rhombohedral Na₂LaO₆I (R3̄), substitutional Gd on the La site (Gd_La), 1-in-7 replacement / LDA+U / net spin magnetisation per cell 7 Bohr magnetons / largest on-site spin moment 6.855 Bohr magnetons
rhombohedral Ga₄BAs₃Sb₂ (R3m), (112̄0) surface, film thickness 6.0 Å / vdW-DF3-opt2 (remark: doubtful: it includes the strain energy of another functional's geometry) / surface formation energy 0.72 J/m^2
Y₅RuAg₄, (101) surface slab, approximately 10 Å thick, indexed in the ordered unit cell, with Cu on the outermost Ag sites / GGA-PBEsol / average nearest-neighbour interatomic distance 2.904 Å / vertical distance between the top and bottom atoms 9.197 Å / nearest-neighbour separation between a substitutional atom and the host film 2.817 Å
orthorhombic Mo₂RhCo (Pmmm) / LDA / N(E) within ~0.4 eV of EF 0.779 states/eV per atom
tetragonal Mg₂AgGaSe₄ (I4̄2m), substitutional Cd on the Ag site (Cd_Ag), 1-in-8 replacement / optB88-vdW / theoretical widest gap in the density of states around EF 1.409 eV / theoretical energy gap between occupied and unoccupied states 0.000 eV
hexagonal Y₃NiCu₂Al₃ (P6̄2m), (101̄0) surface, film thickness 6.0 Å / HSEsol / theoretical electronic band gap 0.00 eV
orthorhombic TiRu₃P₂ (Pmc2₁), (010) surface, film thickness 20.4 Å / r2SCAN+D3(BJ) (remark: doubtful: it includes the strain energy of another functional's geometry) / surface formation energy 2.82 J/m^2
monoclinic Zn₃Al₂Zr₃N₈ (Cm), neutral Zr vacancy defect (Vac_Zr) (site 2 of 2), 32-atom supercell / GGA-PBEsol / net spin magnetisation per cell 3.908 Bohr magnetons / largest on-site spin moment 0.851 Bohr magnetons
CsK2CoO2 (I4/mmm), Rb substituting for Cs, 1 in 5 / r²SCAN / lattice parameter a 5.267 Å / c 9.660 Å / mean distance between the dopant and its 2 nearest neighbours 3.085 Å / per-atom volume change ΔV/V0 -0.633 %
monoclinic HfTi₂N₃ (C2/m) / WC / formation energy from the elements -2.15 eV per atom
monoclinic FrAsH (C2/m) / HSEsol / theoretical electronic band gap 0.88 eV
monoclinic LaBiO₂Se (P2₁/m), (010) surface, film thickness 4.1 Å / r2SCAN+D4 / surface formation energy 0.63 J/m^2
rhombohedral HfSeH₂ (R3̄m), two-dimensional crystal, 1 monolayer / r2SCAN+D3(BJ) / cleaving energy 0.41 J/m^2
monoclinic RuInI₆ (C2), two-dimensional crystal, 1 monolayer / r2SCAN+D3(BJ) / magnetic moment 0.12 Bohr magnetons per atom
Hg3SSe2 (Cc) / GGA-PBEsol / lowest zone-centre optic mode frequency (negative when imaginary) 21.98 cm-1
tetragonal RhPt₅ (P4/mmm), (110) surface, film thickness 3.9 Å / r²SCAN / workfunction 5.73 eV
orthorhombic MgZn₂Te₃ (C222₁), (110) surface, film thickness 11.8 Å / r²SCAN / electron affinity 3.41 eV
tetragonal SrTe₂ (I4/mcm), (100) surface, film thickness 3.5 Å / mBEEF / electron affinity 3.74 eV
hexagonal ScRhAs (P6̄2m) / GGA-PBEsol / lowest zone-centre optic mode frequency (negative when imaginary) 69.02 cm-1
NiTaO4 (I41md), (110) surface, 7.0 Å film / r²SCAN / largest on-site spin moment 0.989 Bohr magnetons
orthorhombic gold(I) iodide (Fddd), substitutional Cl on the I site (Cl_I), 1-in-16 replacement / r2SCAN+rVV10 / lattice parameter a 9.032 Å / lattice parameter b 9.562 Å / c 12.40 Å / mean distance between the dopant and its 2 nearest neighbours 2.324 Å / per-atom volume change ΔV/V0 -2.018 %
RbNaMgO₂, (001) surface slab, approximately 9 Å thick, indexed in the ordered unit cell, with Cs on the outermost Rb sites / HSE / theoretical electronic band gap 2.69 eV
monoclinic Ba₂ThCu₂S₅ (C2/m) / r²SCAN / theoretical electronic band gap 1.10 eV [experimental value: band gap = 1.86 eV (single crystal, single-crystal optical measurement)]
tetragonal BaAlGeF (P4/nmm), neutral Cu interstitial (Cuᵢ), 32-atom supercell / GGA-PBEsol / theoretical energy gap between occupied and unoccupied states 0.000 eV
IrCo2Pt (R-3m), (11-20) surface, 4.0 Å film / SOGGA (remark: doubtful) / spin polarisation in the vicinity of the Fermi level -43.75 %
Ba3MgGe2 (Ibam), (010) surface, 7.7 Å film / HSE / theoretical Eg (direct) 0.437 eV
CuBS2 (I-42d), Mn substituting for Cu, 1 in 8 / HSE / theoretical widest gap in the density of states around EF 1.514 eV / theoretical energy gap between occupied and unoccupied states 0.607 eV / net spin magnetisation per cell 4 Bohr magnetons / largest on-site spin moment 3.596 Bohr magnetons [experimental value: undoped CuBS2 (I-42d): band gap = 3.61 eV (powder, UV-Vis diffuse reflectance)]
monoclinic RhCu₂Zn₅ (C2/m), neutral Zn antisite on the Rh site (Zn_Rh), 32-atom supercell / GGA-PBEsol / N(E) within ~0.4 eV of EF 0.290 states/eV per atom
cubic TiCu₅ (F4̄3m), substitutional Mn on the Ti site (Mn_Ti), 1-in-4 replacement / MGGAC (remark: doubtful) / net spin magnetisation per cell 3.977 Bohr magnetons
rhombohedral ordered In₀.₃₇₅Ga₀.₆₂₅P₀.₇₅As₀.₂₅ (R3m), neutral In vacancy defect (Vac_In) (site 1 of 3), 48-atom supercell, referenced to the pure elements / r²SCAN / formation enthalpy 3.91 eV
monoclinic Zr₈CN₂ (C2/m), (001) surface, film thickness 4.9 Å / SOGGA / N(E) within ~0.2 eV of EF 1.171 states/eV per atom
tetragonal Ca₂LaNi (P4mm) / PBEsol+DMFT / largest persistent d-electron local moment in the paramagnet 0.064 Bohr magnetons / highest instantaneous on-site magnetic moment of the d electrons 0.978 Bohr magnetons / quasiparticle mass renormalisation 1.081